{"compound": "In3TiSn2N2", "space_group": "P3m1", "method": "GGA-PBEsol", "volume [Å³ per atom]": 19}
{"compound": "zincblende HgO", "method": "r2SCAN meta-GGA", "volume [Å³ per atom]": 18, "measured": "HgO (Imm2): volume 16.13 Å³/atom (diffraction)"}
{"compound": "HfZrO4", "space_group": "P-4m2", "system": "-1.2% biaxial strain in the (001) plane", "method": "rev-vdW-DF2", "volume [Å³ per atom]": 11}
{"compound": "C10H6Te2", "space_group": "P-1, no. 2", "system": "-2.4% biaxial strain in the (001) plane", "method": "PET-OMAD-S+D3(BJ) (machine-learned potential)", "volume [Å³ per atom]": 11, "measured": "unstrained C10H6Te2 (P-1): volume 13.11 Å³/atom (298 K, diffraction)"}
{"compound": "LaNi2Ge2", "space_group": "I4/mmm, no. 139", "method": "HSE06 hybrid DFT", "volume [Å³ per atom]": 17}
{"compound": "CdZnS2", "space_group": "P3m1, no. 156", "system": "-2% biaxial strain in the (0001) plane", "method": "PET-OMAD-S+D3(BJ) (machine-learned potential)", "volume [Å³ per atom]": 21}
{"compound": "Nb2MoWSe8", "space_group": "Pm, no. 6", "system": "-2% biaxial strain in the (001) plane", "method": "GFN1-xTB (tight binding)", "remark": "doubtful: it relaxed to a cell whose proportions differ from the given one's by over 8%", "volume [Å³ per atom]": 18}
{"compound": "Ca3Ga2O6", "space_group": "I4/mmm, no. 139", "method": "PET-OMat-S (machine-learned potential)", "volume [Å³ per atom]": 13}
{"compound": "Mo3Co3Pt2", "space_group": "Pmm2, no. 25", "method": "SevenNet-l3i5 (machine-learned potential)", "volume [Å³ per atom]": 14}
{"compound": "Al4NAs3", "space_group": "Amm2, no. 38", "system": "at 4 GPa", "method": "r2SCAN meta-GGA", "volume [Å³ per atom]": 18}
{"compound": "U", "space_group": "Cmcm", "method": "GGA-PBEsol", "volume [Å³ per atom]": 19, "measured": "volume 20.75 Å³/atom (diffraction)"}
{"compound": "NiAs-type TiTe", "system": "at 4.5 GPa", "method": "PET-OMAD-S (machine-learned potential)", "volume [Å³ per atom]": 20, "measured": "TiTe (P63/mmc) at ambient pressure: volume 20.34 Å³/atom (diffraction)"}